DFT results

When Ag2MgSiS4 (#82) is calculated with HSE06, the ΔEf is -0.78 eV atom⁻¹.
When Ni3Al7 (#229) is calculated with r2SCAN, the ΔEf is -0.46 eV atom⁻¹.
We ran revTPSS on Rh4Si5 (#11) and found that its ΔEf is -0.78 eV atom⁻¹.
When W3Al2GeSi3 (#5) is calculated with r2SCAN, the ΔEf is -0.19 eV atom⁻¹.
We ran r2SCAN on Hf2Ta2C3S (#160) (NM calculation) and found that its ΔEf is -0.95 eV atom⁻¹.
We ran r2SCAN on MgRuSb (#129) and found that its ΔEf is -0.36 eV atom⁻¹.
We ran r²SCAN+rVV10 on PbNbTe6 (C2/m) and found that its ΔEf is -0.24 eV atom⁻¹.
When full-Heusler Co2TiSn is calculated with r2SCAN, the ΔEf is -0.37 eV atom⁻¹. Experiment gives it a formation enthalpy of -154 kJ/mol (powder, 298 K, high-temperature direct synthesis calorimetry).
We ran PBE0 on ordered Mg0.125Zn0.875HfF6 (#148) and found that its ΔEf is -3.49 eV atom⁻¹.
When Ni4GeP (#62) is calculated with r2SCAN, the ΔEf is -0.40 eV atom⁻¹.
When Al2(CN2)3 (R-3c) is calculated with r²SCAN+rVV10, the ΔEf is -0.57 eV atom⁻¹.
We ran r²SCANh on CoTe7S7O29(SO3) (P1) and found that its ΔEf is -1.03 eV atom⁻¹.
When ScPtSi2 (#62) is calculated with r2SCAN, the ΔEf is -0.90 eV atom⁻¹.
When L12 ScIr3 (#221) is calculated with r2SCAN, the ΔEf is -0.66 eV atom⁻¹.
We ran r²SCAN0 on Mg15MnSi8O32 (#166) and found that its ΔEf is -3.04 eV atom⁻¹.
We ran r2SCAN on Pd5Al2Si (Pbam) and found that its ΔEf is -0.77 eV atom⁻¹.